First-principles data

Q: What does r2SCAN give for cubic HfIr$_3$H (Pm$\bar{3}$m, No. 221)?
A: The bulk modulus is 297 GPa.

Task: estimate the LDA result for rhombohedral ZrTiS$_3$ (R$\bar{3}$, No. 148).
Answer: net moment 0.00 μB/atom

Q: What does r2SCAN+rVV10 give for alpha-lanthanum sulfide?
A: The volume is 24.9 Å³/atom.
In the lab, it shows a volume of 25.78 Å³/atom (diffraction).

Q: What does HSE06 give for orthorhombic ordered VI$_{2.5}$Br$_{0.5}$ (Pmmn, No. 59)?
A: The calculated band gap is 1.10 eV.

Task: estimate the r2SCAN result for orthorhombic MnAg$_3$ (Cmmm, No. 65).
Answer: density 9.26 g/cm³, energy above competing phases 69 meV/atom, cohesive energy 2.90 eV/atom and states at Fermi level 0.37 per eV per atom

Q: What does vdW-DF-cx give for rhombohedral Ge$_2$Se$_3$ (R$\bar{3}$m, No. 166)?
A: The net moment is 0.00 μB/atom.

Q: What does r2SCAN+rVV10 give for CsPaI6 (R-3m)?
A: The lowest optical vibration is -19 cm⁻¹ and the highest vibration at Γ, with the longitudinal shift is 185 cm⁻¹.

Task: estimate the r2SCAN+rVV10 result for LiGaGeSe4 (I-4).
Answer: shear modulus 19 GPa and Young's modulus 47 GPa

Q: What does isotropic Eliashberg theory in r2SCAN give for hexagonal LiBa$_3$Zn$_2$Si$_3$ (P$\bar{6}$2m, No. 189) (spin-orbit: if heavy)?
A: The superconducting temperature by isotropic Eliashberg theory is 0.1 K.

Q: What does r2SCAN give for monoclinic Ti$_4$N$_3$(101) (C2/m, No. 12)?
A: The surface energy is 1.82 J/m2.

Task: estimate the r2SCAN result for monoclinic Ta$_2$Se (C2/m, No. 12).
Answer: volume 18.5 Å³/atom
In experiments on Ta2Se (P4/nmm), the volume is 18.67 Å³/atom (diffraction).

Q: What does r2SCAN give for rhombohedral ScSb(BO$_3$)$_2$ (R$\bar{3}$, No. 148)?
A: The density is 4.26 g/cm³, the energy above competing phases is 87 meV/atom and the cohesive energy is 6.15 eV/atom.

Q: What does G0W0@HSE06 give for orthorhombic ZnIn$_2$SnN$_4$ (Pmn2$_1$, No. 31) (start: HSE06)?
A: The least direct gap by G0W0 from HSE06 is 1.32 eV and the excess of the least direct gap over the band gap by G0W0 from HSE06 is 0.00 eV.

Task: estimate the r2SCAN result for orthorhombic CsAsOF$_2$ (P2$_1$2$_1$2$_1$, No. 19).
Answer: net moment 0.00 μB/atom

Q: What does isotropic Eliashberg theory in r2SCAN give for orthorhombic Y$_4$CN (Imma, No. 74)?
A: The superconducting temperature by isotropic Eliashberg theory in r2SCAN, with any correction for spin-orbit coupling is 0.0 K.

Q: What does r2SCAN, from the optical spectrum give for Y5Ge2Te2 (Cmce)?
A: The plasma energy of the free electrons is 1.97 eV.

Task: estimate the derived from AMSET without the carriers' screening of phonons (r2SCAN's bands fitted to HSE06's, with spin-orbit coupling), and from the phonons' Boltzmann equation (r2SCAN) result for monoclinic CuZn$_2$Au$_3$Si$_2$Te$_8$ (P2, No. 3).
Answer: peak figure of merit with holes at 600 K for the lattice scaled from 300 K 0.48

Task: estimate the a learned potential, harmonic, on a structure that the potential relaxed and DFT didn't result for orthorhombic Zr$_6$SiTe$_2$ (Pnma, No. 62) (element: Te).
Answer: lowest optical phonon at Γ (negative if imaginary) by a learned potential 44 cm⁻¹, highest phonon at Γ without the LO shift by a learned potential 365 cm⁻¹, lowest phonon among the waves that double the cell (negative if imaginary) by a learned potential 24 cm⁻¹, most imaginary phonon (negative, or 0 if there is none) by a learned potential 0 cm⁻¹, top of the phonon spectrum by a learned potential 366 cm⁻¹ and mean phonon frequency by a learned potential 170 cm⁻¹

Q: What does r2SCAN give for rhombohedral beryllium silicate (Be$_2$SiO$_4$) (R$\bar{3}$, No. 148)?
A: The energy of formation is -3.01 eV/atom.
Experiment gives it a formation enthalpy of -2143 kJ/mol (phenacite, 298 K).

Task: estimate the r2SCAN result for rhombohedral GaAlO$_3$(11$\bar{2}$0) (R3c, No. 161).
Answer: surface energy 1.95 J/m2

Q: What does anisotropic Eliashberg theory in r2SCAN give for hexagonal lanthanum disilicide (LaSi$_2$) (P6/mmm, No. 191) (spin-orbit: if heavy)?
A: The superconducting temperature by anisotropic Eliashberg theory in r2SCAN, with any correction for spin-orbit coupling is 12.9 K.

Task: estimate the r2SCAN result for rhombohedral In$_{11}$S$_{16}$ (R$\bar{3}$m, No. 166).
Answer: volume 23.9 Å³/atom

Q: What does r2SCAN+rVV10 give for orthorhombic Rb$_2$TiAs$_2$ (Ibam, No. 72)?
A: The energy of formation is -0.80 eV/atom.

Task: estimate the r2SCAN's bands fitted to HSE06's (with spin-orbit coupling) result for Bi6PoO12 (R-3) (temperature: 900, bands: hse06, carriers: electrons, doping: 19).
Answer: band gap of the bands used, in HSE06 with spin-orbit coupling 2.14 eV

Q: What does r2SCAN give for trigonal TiAg$_7$Cd$_3$Al$_3$B$_4$ (P3m1, No. 156) (spin-orbit: if heavy)?
A: The resistivity at 300 K of a square wire 8 nm wide in r2SCAN, with any correction for spin-orbit coupling is 21.8 μΩ cm.

Q: What does r2SCAN+rVV10 give for tetragonal BiIn$_3$Te$_2$ (I4/mmm, No. 139)?
A: The energy of formation is -0.28 eV/atom.

Q: What does PBEsol, with HSE06's band energies give for ScGa3O6 (R3) (carriers: electrons)?
A: The acoustic phonons' share of the electrons' resistance, to the nearest 5% is 5 % and the electrons' density-of-states mass on HSE06's bands is 0.33 mₑ.

Q: What does r2SCAN+rVV10 give for orthorhombic PtSnS (Pca2$_1$, No. 29)?
A: The density is 9.94 g/cm³, the energy above competing phases is -114 meV/atom and the cohesive energy is 4.90 eV/atom.
Experiment gives PtSnS (orthorhombic) a density of 10.06 g/cm³ (X-ray density).

Task: estimate the r2SCAN result for rhombohedral Ti$_3$Mo$_3$Si$_2$ (R32, No. 155).
Answer: calculated band gap 0.00 eV

Task: estimate the r2SCAN result for rhombohedral AgTe$_3$(10$\bar{1}$4) (R$\bar{3}$m, No. 166).
Answer: work function 4.72 eV

Q: What does r2SCAN+rVV10 with independent particles and HSE06's gap, where absorption reaches 1 per μm give for tetragonal ordered Cd$_{0.5}$Zn$_{0.5}$Te (I$\bar{4}$2d, No. 122)?
A: The photon energy at which absorption reaches 1 per μm is 1.93 eV.

Q: What does r2SCAN+U give for orthorhombic calcium neptunate (CaNpO$_4$) (Cmmm, No. 65)?
A: The net moment is 0.00 μB/atom.